1. trigonal Cd2ZnSe3 [P31m], (10-10) slab, 6.3 Å slab: GW (G0W0@r2SCAN) computed minimum direct band gap 3.837 eV; vs observed: bulk Cd2ZnSe3 (alloy, P63mc): band gap = 1.99 eV (295 K, photoluminescence)
2. dizirconium carbide (Zr2C), (001)-cut slab, ≈9 Å thick, Zr → Ti substitution at the outermost Zr sites: DFT-r2SCAN work function 3.67 eV